Simulation summary

Ca4GeTe4S (I4) | PET-OMAD-S (machine-learned potential) | volume per atom: 29.0 A^3/atom
RuNi5 (Pmmn) | r²SCAN+rVV10 | volume per atom: 11.1 A^3/atom
BaScSn (P4/nmm) | r2SCAN meta-GGA | volume per atom: 34.2 A^3/atom
Co4Ni (Immm) | MEAM (force field) | volume per atom: 11.0 A^3/atom
TaIr2Co (Ama2) | MACE-MPA-0 (machine-learned potential) | volume per atom: 14.2 A^3/atom
scheelite RbReO4 | DFT (PBEsol) | volume per atom: 18.7 A^3/atom
W2MoVO8 (Cmm2) | r2SCAN meta-GGA | volume per atom: 10.7 A^3/atom
Pt4CuSn (C2/m) | r²SCAN+SOC | volume per atom: 15.6 A^3/atom
rutile TiO2 (P42/mnm) | Buckingham (force field) | volume per atom: 10.1 A^3/atom; vs observed: volume 10.39 Å³/atom (300 K, diffraction)
Ag9Cu (P2/m) | DFT (PBEsol) | volume per atom: 16.2 A^3/atom
Cr3C2 (R-3c) | SG4 | volume per atom: 9.1 A^3/atom; vs observed: Cr3C2 (Pnma): volume 8.98 Å³/atom (diffraction)
AgZn2GaSe4 (Fmm2) | PET-MAD-S 1.6 (machine-learned potential) | volume per atom: 23.8 A^3/atom
NbMo (P4/nmm) | PET-OMAD-S (machine-learned potential) | volume per atom: 16.3 A^3/atom
SrZnGa3 (Fmm2) | vdW-DF3-opt1 | volume per atom: 20.1 A^3/atom
LaAgMoWO8 (I-4) | DFT (PBEsol) | volume per atom: 13.6 A^3/atom
Ra4Mg4SbP3H4 (P3m1) | SOGGA | volume per atom: 22.5 A^3/atom
MgSc3In2 (P-3m1) | r2SCAN meta-GGA | volume per atom: 22.3 A^3/atom
Sc2IrAg (Fm-3m) | PET-OMat-S (machine-learned potential) | volume per atom: 18.3 A^3/atom
ordered YPTe0.5Se0.5 (P-1) | r2SCAN meta-GGA | volume per atom: 23.4 A^3/atom
SrZrF6 (Fm-3m) | r2SCAN meta-GGA | volume per atom: 21.8 A^3/atom
ordered In0.4Ga0.2Al0.4As (C2/m) | DFT (PBEsol) | volume per atom: 20.1 A^3/atom
ordered Sr0.5Ca0.5SeS (Pnc2) | r2SCAN meta-GGA | volume per atom: 24.4 A^3/atom
BaIrSO (P21/m) | r2SCAN meta-GGA | volume per atom: 20.8 A^3/atom
GaTaO4 (C2/m) | r2SCAN meta-GGA | volume per atom: 12.6 A^3/atom
GaSb (Cmc21) | r2SCAN meta-GGA | volume per atom: 28.8 A^3/atom
AlB5N6 (C2) | MACE-MPA-0 (machine-learned potential) | volume per atom: 6.6 A^3/atom
NiPtS2 (I4122) | DFT (PBEsol) | volume per atom: 16.8 A^3/atom
La3IrO7 (Cmcm) | DFT (PBEsol) | volume per atom: 14.2 A^3/atom
GaAl3P3Sb (Cm) | DFT (PBEsol) | volume per atom: 22.4 A^3/atom
Ni3PdB2 (Pm) | BEEF-vdW | volume per atom: 10.5 A^3/atom
CsRbTe3 (Cmc21) | HSE06 hybrid DFT | volume per atom: 45.0 A^3/atom
TaNb2W2Mo (Cmmm) | r2SCAN meta-GGA | volume per atom: 16.7 A^3/atom